formula  space group  case  method  computed band gap [eV]  experiment
MoSSe  R3m, no. 160  free-standing 2D crystal, 4 layers thick  HISS  1.5  MoSSe (P3m1): optical gap 1.68 eV (film, 1 layer, photoluminescence)
CaPtZn3  -  (110)-oriented slab, ~10 Å thick ({112} of the parent tetragonal lattice)  HSE06  0.0  -